Calculated properties

When WMoS3Se (P3m1) is calculated with DFT-PBE, the theoretical widest gap near the Fermi level is 0.700 eV and the theoretical gap between filled and empty levels is 0.700 eV.

When a neutral O interstitial (Oᵢ) in rhombohedral BFO (30-atom cell) is calculated with RPBE, the theoretical widest gap near the Fermi level is 1.054 eV and the theoretical gap between filled and empty levels is 1.054 eV.

We ran DFT-PBEsol on SrAu2O4 (I41/a) and found that its theoretical widest gap near the Fermi level is 1.593 eV and its theoretical gap between filled and empty levels is 1.593 eV.

When the neutral Sc vacancy (VSc) (site 2 of 4) in InSc₃N₄ (C2/m, monoclinic) (32-atom cell) is calculated with HSEsol (remark: doubtful: the moment doesn't fit the electron count, so bands are partly filled on this k-mesh), the theoretical widest gap near the Fermi level is 1.290 eV, the theoretical gap between filled and empty levels is 0.000 eV, the net spin moment of the cell is 1.252 μB and the largest spin moment on one atom is 0.360 μB.

When a N atom occupying an O lattice site (NO) (next to 1 La and 2 Y) in LaYO₃ (lanthanum yttrium oxide) (Cm, monoclinic) (11.1% N) is calculated with HSE06@PBE, the theoretical widest gap near the Fermi level is 2.677 eV, the theoretical gap between filled and empty levels is 1.472 eV, the net spin moment of the cell is 1 μB and the largest spin moment on one atom is 0.253 μB.

When AlGaN₂ (P3m1, trigonal) (under +0.5% of biaxial strain in the (0001) plane) is calculated with DFT-PBEsol, the theoretical widest gap near the Fermi level is 2.811 eV and the theoretical gap between filled and empty levels is 2.811 eV.

When a Zr atom occupying a La lattice site (ZrLa) (site 1 of 5) in YLa₅O₉ (P3m1, trigonal) (20% Zr) is calculated with DFT (LDA), the theoretical widest gap near the Fermi level is 2.652 eV and the theoretical gap between filled and empty levels is 0.000 eV.

When undoped PbS0.5Se0.5 (alloy, Fm-3m) is measured, the band gap is 0.33 eV (300 K). When As substituting for S in Pb2SSe (R-3m) (1 in 7) is calculated with DFT-r2SCAN, the theoretical widest gap near the Fermi level is 0.396 eV and the theoretical gap between filled and empty levels is 0.000 eV.

When the neutral As vacancy (VAs) (site 2 of 3) in AlGa₅P₃As₃ (Pm, monoclinic) (24-atom cell) is calculated with DFT-r2SCAN, the theoretical widest gap near the Fermi level is 0.458 eV and the theoretical gap between filled and empty levels is 0.000 eV.

We ran HSE06@PBE on cubic perovskite potassium magnesium hydride and found that its theoretical widest gap near the Fermi level is 3.643 eV and its theoretical gap between filled and empty levels is 3.643 eV.

We ran HSE06@PBE on SnSi₇ (P4̄3m, cubic) and found that its theoretical widest gap near the Fermi level is 0.721 eV and its theoretical gap between filled and empty levels is 0.721 eV.

In experiments on SnS1.25Se0.75 (alloy, P-3m1), the optical gap is 1.71 eV (300 K, piezoreflectance). When Sn₄S₅Se₃ (Pm, monoclinic) is calculated with r2SCAN+rVV10, the theoretical widest gap near the Fermi level is 1.071 eV and the theoretical gap between filled and empty levels is 1.071 eV.